DFT results

1. FeAu₂Cu [P4/mmm, no. 123]: r2SCAN (remark: without LO-TO splitting) highest-frequency Γ mode without LO–TO splitting 213 cm⁻¹
2. FeSi [Pm-3m]: optB88-vdW average Fermi velocity 1.664 10⁵ m/s
3. Ba₃Y₄O₉ [R3̄, no. 148]: PBEsol ΔHf -3.3 eV atom⁻¹
4. Na₂HgSe₂ [I4/mmm, no. 139], +1.6% (001) biaxial strain, out-of-plane dimension fixed: r2SCAN (remark: without LO-TO splitting) highest-frequency Γ mode without LO–TO splitting 256 cm⁻¹
5. tetragonal BaO₂, -1.5% [110] uniaxial strain: PBEsol elastic strain energy 1.796 meV/atom, uniaxial normal stress (compression negative) -2.240 GPa
6. monoclinic double perovskite Sr₂CrSbO₆ [C2/m, no. 12]: optPBE-vdW maximum spin magnetic moment on a single atom 2.733 Bohr magnetons [expt.: Sr2CrSbO6 (P-1): ordered moment 2.368 μB (for Cr, 2 K, neutron powder diffraction)]
7. ordered Ni₅Si₀.₅Ge₀.₅ [P1̄, no. 2]: WC net spin moment 0.0 μB/atom
8. AgCNS [Pnnm, no. 58]: PET-OMat-S (machine-learned potential) volume per atom 22 Å3/atom [expt.: volume 20.16 Å³/atom (diffraction)]